Task: estimate the PBEsol result for CoPtO₂ (R3̄m) (remark: doubtful).
Answer: electronic DOS in a window of about ±0.2 eV centered on the Fermi energy 0.166 states/eV per atom and Fermi-surface average of vF 6.383 10⁵ m/s

Experiment gives unstrained Li2ZrO3 (C2/c) a smallest direct gap of 5.5 eV (powder, UV-vis diffuse reflectance).
Task: estimate the PBE result for monoclinic lithium zirconium oxide (+1% biaxial strain in the (001) plane).
Answer: theoretical minimum direct energy gap 3.947 eV

Task: estimate the LDA result for InGaNSb (Pmm2).
Answer: incompressibility 80 GPa

Q: What does PBE give for Sn₂CoLi₂ (I4₁/amd)?
A: The total magnetic moment per atom is 0.00 μ_B/atom.

Q: What does r2SCAN give for TaScBa₂O₆ (P4/mmm) (remark: doubtful)?
A: The orientationally averaged effective hole mass (harmonic average) is 1.659 m₀.

Task: estimate the vdW-DF2 result for a sheet of Mo3S5Te (+2% biaxial strain in its plane).
Answer: elastic strain energy 10.03 meV atom⁻¹ and average in-plane stress σ2D (+ tensile, − compressive) 2.361 N/m

Q: What does GW (G0W0 from PBEsol) give for GeSi3 (P-4m2)?
A: The theoretical band-gap energy is 0.79 eV.

Q: What does PW91 give for NbTiO₄ (P4̄m2)?
A: The electronic DOS in a window of about ±0.2 eV centered on the Fermi energy is 0.689 states/eV per atom, the near-EF spin polarization is 86.68 % and the maximum spin magnetic moment on a single atom is 0.469 μB.